Task: estimate the r2SCAN+SOC result for tetragonal V3W5 in P4/mmm (remark: doubtful: it includes the strain energy of another functional's geometry).
Answer: formation energy -0.1 eV per atom

Q: What does DFT (PBEsol) give for the Mn(Co)⁰ defect in tetragonal Mn3Co4Al in I4/mmm (32-atom cell, chemical potentials of the pure elements) (remark: doubtful)?
A: The formation energy is 0.1 eV.

Task: estimate the DFT (r2SCAN) result for CsLiHgF6 in P312 (remark: without LO-TO splitting).
Answer: highest zone-center phonon frequency 462 cm⁻¹

Task: estimate the WC result for rhombohedral Ti3CrCN3 in R3m.
Answer: density of states within about 0.4 eV of the Fermi level 0.349 states/eV per atom, spin polarisation near the Fermi level -3.51 % and largest spin moment on one atom 2.144 μB

Task: estimate the optB88-vdW result for the (110) face of cubic cesium hexachloroselenate(IV) in Fm-3m (t_film = 10.9 Å) (remark: doubtful: it includes the strain energy of another functional's geometry).
Answer: surface energy 0.3 J/m²

Task: estimate the HSE06+D3(BJ) result for the Te(S)⁰ defect (site 5 of 7) in monoclinic ordered MoS1.75Te0.25 in Cm (periodic cell with 24 atoms).
Answer: computed widest gap near the Fermi level 1.198 eV and computed gap between filled and empty levels 1.198 eV

Task: estimate the MACE-MPA-0 (machine-learned potential) result for tetragonal MnPb2 in I4/mcm (remark: not the ground state).
Answer: volume 25 Å³ per atom

Experiment gives PtN2 (Pa-3) a = 4.804 Å (synchrotron X-ray diffraction).
Task: estimate the DFT (r2SCAN) result for PtN2 in Pa-3.
Answer: lattice constant a 4.828 Å

Q: What does DFT (PBEsol) give for Cs2PoCl2Br4 in I4/mmm (remark: doubtful)?
A: The hole mass (harmonic mean over directions) is 1.481 m_e.

Task: estimate the hybrid DFT (HSE06) result for a (010)-oriented monoclinic GaAl4P4As surface in Cm (t_film = 7.8 Å).
Answer: surface energy 0.9 J/m²

Task: estimate the HSE12s result for a 2D sheet of monoclinic Bi2Sb4Se3Te6 in Cm (layer number N = 1).
Answer: computed band gap 1.1 eV

Task: estimate the MS-B86bl result for Ga substituting for Al (4-fold site) in La2PdAl2 in C2/m (1 in 12).
Answer: density of states within about 0.4 eV of the Fermi level 0.779 states/eV per atom